Simulation summary

crystal & space group & case & theory & remark & result & observed \\
\hline
Ge & P2/m, #10 & - & r2SCAN+rVV10 & - & area-averaged γ of the equilibrium crystal shape (ECS) 1.01 J/m2; surface area fraction of the dominant form on the equilibrium crystal shape 37 %; equilibrium crystal shape (ECS) flatness 1.47; elongation of the equilibrium morphology 1.06; sphericity of the equilibrium crystal shape 0.90; 5 nm particle formation energy 0.233 eV/atom & Ge (Fd-3m): surface energy 1.06 J/m² ({111} implied) \\
TlAgCd₂Se₄ (thallium silver cadmium selenide) & Pmn2₁, #31 & neutral vacant Ag site & r2SCAN+rVV10 & - & change in net spin moment caused by a single vacancy 0.00 μ_B & - \\
GaSi3C3N & Pm & - & r²SCAN & - & net spin moment 0.00 μB/atom & - \\
Cr₂Be₃Si (chromium beryllium silicide) & P4₃32, #212 & (210) face & r²SCAN & - & E_surf 2.44 J/m2 & - \\
Ra₂GeO₄ & Cmce, #64 & - & r²SCAN & - & theoretical density 7.55 g cm⁻³; energy relative to competing phases 47 meV atom⁻¹; E_coh 5.17 eV/atom & - \\
Ni₁₁Mn₃O₁₆ (nickel manganese oxide) & C2/m, #12 & (101̄) face & r2SCAN+U & may be polar & E_surf 1.14 J/m2 & - \\
Ga₂S₃ (gallium sulfide) & C222, #21 & - & r²SCAN & - & net spin moment 0.00 μB/atom & - \\
intermetallic Zr₅Ni₆Sn₅ & I4̄m2, #119 & - & r²SCAN & - & average volume per atom 18.2 Å³/atom & - \\
LiCuGa₂O₄ (lithium copper gallium oxide) & Pc, #7 & - & HSE06 & - & calculated band-gap energy 1.62 eV & - \\
ZrZnSi (zirconium zinc silicide) & Pnma, #62 & - & r²SCAN & - & theoretical density 6.28 g cm⁻³; energy relative to competing phases 32 meV atom⁻¹; E_coh 4.56 eV/atom; electronic density of states at the Fermi level N(E_F) 0.15 per eV per atom & - \\
ZrSiSe & I4/mmm & (001) surface & r²SCAN & on (001), next to Se and Zr & r²SCAN barrier height E_b for dissociative chemisorption of gaseous H₂ 2.16 eV; r2SCAN dissociative adsorption energy of H₂ (adjacent fragments) 1.91 eV; r2SCAN saddle-point energy for H₂ dissociation 2.16 eV & - \\
TcIn₂₆P₂₆Se & F4̄3m, #216 & (111) face & r2SCAN+rVV10 & - & E_surf 1.02 J/m2 & - \\
LiTiV₂F₁₅ (lithium titanium vanadium fluoride) & R3c, #161 & - & r2SCAN+U+rVV10 & - & interlayer sliding barrier 2.62 meV/Å² & - \\
Cu₃Ga₃Al₂(NH₃)₂Se₉ & C2, #5 & - & rev-vdW-DF2 & - & net spin moment 0.00 μB/atom & - \\
intermetallic Pd₇PtIn₂Al₂ & Pm, #6 & - & r2SCAN+rVV10 & - & E_f -0.69 eV/atom & - \\
Ba2YCu2Si2 & R-3m & - & rev-vdW-DF2 & - & net spin moment 0.00 μB/atom & - \\
RbCu₂NbSe₂S₂ & P4̄, #81 & - & HSE06 & - & calculated smallest direct gap 2.66 eV & - \\
BaSr₂O₃ (barium strontium oxide) & P3̄m1, #164 & Ag dopant on a Sr site & r2SCAN, against HSE06's band edges & - & Ag acceptor transition level relative to the VBM 1.56 eV & - \\
Cd₁₀TiGe₄S₂₀ & I4̄, #82 & - & HSE06+D3 & - & bandgap calculated with spin–orbit coupling (SOC) 3.20 eV; theoretical density 4.13 g cm⁻³; energy relative to competing phases 41 meV atom⁻¹ & - \\
chalcopyrite AgInSe₂ & I4̄2d, #122 & - & HSE06+D3 & - & E_f -0.48 eV/atom & formation enthalpy -241.8 kJ/mol \\
LiHg₂InTe₄ (lithium mercury indium telluride) & I4̄2m, #121 & - & r2SCAN+rVV10 & - & E_f -0.45 eV/atom & - \\
Tl₂Cr₃O₁₂ (thallium chromium oxide) & Pbcn, #60 & - & r2SCAN+U & - & average volume per atom 14.6 Å³/atom & volume 14.35 Å³/atom (293 K, diffraction) \\
Hf₂In₂N (hafnium indium nitride) & P3̄m1, #164 & - & r2SCAN+rVV10, with faces that a learned potential relaxed and DFT didn't & - & energy of formation of a 5 nm nanocrystal based on surface slabs optimised with an ML potential instead of DFT -0.678 eV/atom & - \\
InNb3O8 & P21/m & - & r²SCAN & - & theoretical density 4.55 g cm⁻³; energy relative to competing phases 33 meV atom⁻¹; E_coh 6.34 eV/atom & - \\